Calculated properties

compound & symmetry & system & theory & result & observed \\
\hline
MgHgZnTe3 & Cm, #8 & - & r2SCAN & lattice parameter along the a axis 14.95 Å; b lattice parameter 4.506 Å; c lattice constant 6.396 Å; mass density 5.735 g/cc; average nearest-neighbor distance 2.705 Å; lattice parameter β (conventional cell) 115.2 deg & - \\
B2NP & P3m1, #156 & - & HSE06 & lattice parameter along the a axis 2.874 Å; c lattice constant 4.842 Å; mass density 3.192 g/cc; average nearest-neighbor distance 1.687 Å; minimum distance from N to its nearest neighbors 1.589 Å; distance from nitrogen to the furthest atom in its first coordination sphere 1.730 Å & - \\
MgZn4S3Te2 & Imm2, #44 & +2% uniaxial strain along [100] & r2SCAN & lattice parameter along the a axis 4.136 Å; b lattice parameter 4.087 Å; c lattice constant 28.23 Å; mass density 4.436 g/cc; average nearest-neighbor distance 2.442 Å; minimum distance from Te to its nearest neighbors 2.598 Å & - \\
Lu2Si2O7 & C2/m, #12 & at 4 GPa & r2SCAN & lattice parameter along the a axis 6.725 Å; b lattice parameter 8.723 Å; c lattice constant 4.687 Å; mass density 6.394 g/cc; average nearest-neighbor distance 1.721 Å; minimum distance from O to its nearest neighbors 1.613 Å & Lu2Si2O7 (C2/m): a = 6.762, b = 8.835, c = 4.711 Å (293 K, X-ray diffraction, on the paper's own axes); Lu2Si2O7 (thortveitite type, monoclinic, C2/m) at ambient pressure: density = 6.23 g/cm³ \\
MgScCu4 & F-43m, #216 & -2% uniaxial strain along [111] & r2SCAN & lattice parameter along the a axis 6.978 Å; mass density 6.324 g/cc; average nearest-neighbor distance 2.576 Å; minimum distance from Cu to its nearest neighbors 2.438 Å; distance from copper to the furthest atom in its first coordination sphere 2.499 Å; mean transverse normal strain 0.490 % & - \\
BaLa2ZnS5 & I4/mcm, #140 & - & r2SCAN & lattice parameter along the a axis 8.008 Å; c lattice constant 13.68 Å; mass density 4.853 g/cc; average nearest-neighbor distance 2.616 Å & a = 7.982, c = 13.671 Å (tetragonal) \\
ThSe2Cl2 & C2/m, #12 & -1.5% biaxial strain in the (001) plane & r2SCAN+D3(BJ) & lattice parameter along the a axis 6.840 Å; b lattice parameter 13.15 Å; c lattice constant 6.893 Å; mass density 5.269 g/cc; average nearest-neighbor distance 2.607 Å; minimum distance from Cl to its nearest neighbors 2.769 Å & - \\
Ba2NiAuAs2 & P-6m2 & - & r2SCAN & lattice parameter along the a axis 4.362 Å; c lattice constant 9.460 Å; mass density 7.245 g/cc; average nearest-neighbor distance 2.806 Å & - \\
C54 TiGe2 & - & - & r2SCAN & lattice parameter along the a axis 5.045 Å; b lattice parameter 8.626 Å; c lattice constant 8.732 Å; mass density 6.752 g/cc; average nearest-neighbor distance 2.617 Å; minimum distance from Ti to its nearest neighbors 2.617 Å & a = 8.618, b = 5.037, c = 8.796 Å (powder XRD, on the paper's own axes), density = 6.69 g/cm³ (TiSi2 type, X-ray) \\
In5Ga2P5As2 & R3m & -0.75% biaxial strain in the (0001) plane & HSE06 & lattice parameter along the a axis 4.096 Å; c lattice constant 71.24 Å; mass density 4.900 g/cc; average nearest-neighbor distance 2.480 Å; minimum distance from As to its nearest neighbors 2.495 Å; distance from arsenic to the furthest atom in its first coordination sphere 2.642 Å & - \\
ZrSn2S2Se4 & C2/m, #12 & - & r2SCAN+rVV10 & lattice parameter along the a axis 14.15 Å; b lattice parameter 3.757 Å; c lattice constant 8.851 Å; mass density 5.173 g/cc; average nearest-neighbor distance 2.641 Å; lattice parameter β (conventional cell) 104.8 deg & - \\
Sn3PbSi2 & Imm2, #44 & +1.2% biaxial strain in the (100) plane & r2SCAN & lattice parameter along the a axis 4.365 Å; b lattice parameter 4.484 Å; c lattice constant 19.12 Å; mass density 5.499 g/cc; average nearest-neighbor distance 2.687 Å; minimum distance from Pb to its nearest neighbors 2.714 Å & - \\
V7Ir & I4/mmm, #139 & - & r2SCAN & lattice parameter along the a axis 4.209 Å; c lattice constant 11.92 Å; mass density 8.627 g/cc; average nearest-neighbor distance 2.554 Å & - \\
zinc-blende ZnS & - & -2% biaxial strain in the (111) plane & r2SCAN & lattice parameter along the a axis 5.338 Å; mass density 4.258 g/cc; average nearest-neighbor distance 2.308 Å; minimum distance from S to its nearest neighbors 2.308 Å; distance from sulfur to the furthest atom in its first coordination sphere 2.324 Å; strain component in the direction normal to (111) 1.239 % & unstrained ZnS (zinc blende, F-43m): density = 4.1 g/cm³ (average for mineral); unstrained ZnS (zincblende, F-43m): a = 5.409 Å (pure end member of linear composition fit) \\
Sr6SiGeO2 & Imm2, #44 & at 2 GPa & r2SCAN & lattice parameter along the a axis 7.025 Å; b lattice parameter 9.955 Å; c lattice constant 7.073 Å; mass density 4.421 g/cc; average nearest-neighbor distance 2.640 Å; minimum distance from Ge to its nearest neighbors 3.140 Å & - \\
TiPtS2Se2 & P3m1, #156 & - & r2SCAN+D3(BJ) & lattice parameter along the a axis 3.556 Å; c lattice constant 11.29 Å; mass density 6.246 g/cc; average nearest-neighbor distance 2.449 Å & - \\